Crystal  Space group  System  Method  Remark  Calculated band gap Eg [eV]  experiment
InScMo2O8  P-3m1  same cell size and shape as InAlMo2O8  HSE06  -  3.03  -
1T-SnSSe  -  uniaxially strained by +3% along [11-20], zero transverse strain  mTASK  -  1.68  SnSSe (alloy, P-3m1): band gap = 1.59 eV (nanostructure, diffuse reflectance)
Sr2Fe3O5  Cmmm  same cell size and shape as Sr2Cu3O5  PBEsol  -  0.00  -
Sn3NO4F3  R3  pressurized to 10 GPa  r2SCAN  doubtful: two programs disagree under PBEsol  0.70  -
MgTiAgIn  P4mm  -  HSE06  -  0.00  -
TiSe2Br2  C2/m  -  HSE03+SOC  -  1.52  -
Fe2Co3Ge  P-3m1  -  HSEsol  -  0.00  -
In3Sn  Pm-3m  -  rSCAN  -  0.00  In3Sn (I4/mmm): band gap = 0 eV (a metal, no gap)
ZrSi5C4Ge2  P3m1  -  HSE06  -  0.00  -
PbSn5Te6  C2/m  -  LDA  doubtful: the gap is so narrow that the bands may be crossed or inverted  0.05  -
Pd5In7  I4mm  -  HSE03  -  0.00  -
Sr3SnSe4  Cmmm  -  HSE06  -  2.48  -